Benchmark for KCu2VSe4 (Ama2)

Volume. Calculations give 25.7 Å³/atom with DFT (PBE), 23.95 Å³/atom with r2SCAN+rVV10, 24.81 Å³/atom with r2SCAN meta-GGA, 26.05 Å³/atom with MACE-MPA-0 (machine-learned potential) and 24.89 Å³/atom with r2SCANh. Measurements give 24.37 Å³/atom (293 K, diffraction).